In2AgAuTe4 (Fmm2) | PBEsol | volume: 33 Å3/atom
Y3Ni2CuAl3 (P-62m) | MACE-MPA-0 (machine-learned potential) | volume: 19 Å3/atom
CoFe3N4 (P-43m) | TM | volume: 9 Å3/atom
BeZn2Hg2Te5 (Pm) | PBEsol | volume: 29 Å3/atom
Sb4SiSe7S (R3m) | MS2 | volume: 28 Å3/atom
orthorhombic ScLaO3 | PBEsol | volume: 13 Å3/atom; vs experiment: volume 13.31 Å³/atom (diffraction)
FrAuI2Cl (I4/mmm) | HSE06 | volume: 42 Å3/atom
NiMnYGe2 (I-4m2) | r2SCAN | volume: 17 Å3/atom